TiAgAl2 in P4/mmm was studied in EAM (force field) (remark: doubtful: it relaxed to a cell whose proportions differ from the given one's by over 8%; without LO-TO splitting), where its highest optical phonon frequency at Γ equals 273 cm^-1. A 2D form of Br4Cr4OS3 (strained +0.5% along both in-plane axes) was studied in DFT (PBEsol), where its largest local magnetic moment (spin contribution) equals 2.780 μB, its elastic strain energy equals 0.385 meV atom⁻¹ and its average in-plane stress (tensile positive) equals 0.593 N/m. CoRuSi2V2 in R-3m ((0001) in-plane biaxial strain of -0.5%) was studied in DFT (PBE), where its density of electronic states g(E) within roughly 0.2 eV on either side of the Fermi level equals 0.937 states/eV per atom. Within MACE-MPA-0 (machine-learned potential), Nb2Ti2CN in Pm is found to have a formation energy of -0.88 eV/atom. Within PET-MAD-S 1.6 (machine-learned potential), ordered Cd0.5Zn0.5S in P3m1 is found to have a volume per atom of 22.4 Å³ per atom. SnSi11 in Cm (-1.5% uniaxial strain along [001]) was studied in GFN1-xTB (tight binding), where its volume per atom equals 22.5 Å³ per atom. Within DFT (r2SCAN), Co2Fe2N in P4/mmm ((001) in-plane biaxial strain of -0.8%) is found to have a theoretical bandgap of 0.00 eV. zinc-blende Si0.5Ge0.5 (P = 6 GPa) was studied in PBEsol+D3(BJ) (remark: without LO-TO splitting), where its highest optical phonon frequency at Γ equals 442 cm^-1. In the lab, Si0.5Ge0.5 (diamond-type random alloy, Fd-3m) shows a highest zone-centre phonon of 490 cm⁻¹ (film, 300 K, Raman scattering).